First-principles data

* Ni2MnIn [Fm-3m]: PBEsol volume 13 Å^3/atom; vs experimental value: volume 13.96 Å³/atom (diffraction)